First-principles data

## Sn3SiC4 (P-43m)
PBEsol+D3(BJ) results
volume: 14.3 Å³/atom

## TaVP2O10 (Cm, monoclinic)
PET-OMat-S (machine-learned potential) results
volume: 13.0 Å³/atom

## TiO2 (P6_222, hexagonal)
CHGNet 0.3.0 (machine-learned potential) results
volume: 20.2 Å³/atom
expt.: TiO2 (P42/mnm): volume = 10.41 Å³/atom (diffraction)

## WPSb (Cmc2_1, orthorhombic)
PET-OMat-S (machine-learned potential) results
volume: 18.6 Å³/atom

## Zr2Si2SO7 (Cm)
r2SCAN results
volume: 12.4 Å³/atom

## Al2GaP3 (Cmc2_1, orthorhombic)
GFN1-xTB (tight binding) results
volume: 21.7 Å³/atom

## ordered Sn0.5Ge0.5O2 (P2_1/c, monoclinic)
PBE results
volume: 11.3 Å³/atom

## MgHg3O4 (P3m1)
PBE results
volume: 16.7 Å³/atom

## CaBe2Ge2 (P4/nmm)
PBE results
volume: 16.2 Å³/atom
expt.: volume = 16.03 Å³/atom (diffraction)

## ordered Al0.25Ga0.75P0.75As0.25 (Amm2, orthorhombic)
PBEsol results
volume: 20.8 Å³/atom

## CuNiRh4S8 (F-43m, cubic)
PBE results
volume: 16.8 Å³/atom

## ordered InSe0.5S0.5 (R3m, rhombohedral)
PET-OMat-S+D3(BJ) (machine-learned potential) results
volume: 27.8 Å³/atom

## face-centered cubic Th
PBEsol results
volume: 30.4 Å³/atom
expt.: volume = 32.86 Å³/atom (diffraction)

## B4AlAs5 (Imm2, orthorhombic)
PBE results
volume: 15.7 Å³/atom

## TiPtSi (Pnma, orthorhombic)
PBEsol results
volume: 14.5 Å³/atom

## Pt
CHGNet 0.3.0 (machine-learned potential) results
volume: 15.7 Å³/atom
expt.: volume = 15.09 Å³/atom (diffraction)

## ordered Ta0.5Nb0.5C (R-3m, rhombohedral)
PBEsol results
volume: 11.0 Å³/atom

## SnPb3O4 (I4mm)
r2SCAN+rVV10 results
volume: 19.2 Å³/atom

## Hf3C2N (Immm, orthorhombic)
PBEsol results
volume: 12.0 Å³/atom

## Pt2GeSi (Pmn21)
MACE-MPA-0 (machine-learned potential) results
volume: 16.0 Å³/atom

## rock-salt NaF (Fm-3m)
PET-MAD-S 1.6 (machine-learned potential) results
volume: 12.1 Å³/atom
expt.: volume = 12.44 Å³/atom (303 K, diffraction)

## LaY3Se4 (Pm-3m, cubic)
LDA results
volume: 23.7 Å³/atom

## Zr2Fe (I4/mcm)
r2SCAN results
volume: 18.6 Å³/atom
expt.: volume = 19.01 Å³/atom (diffraction)

## Cd5Se3Te2 (Imm2)
PET-OMat-S+D3(BJ) (machine-learned potential) results
volume: 30.9 Å³/atom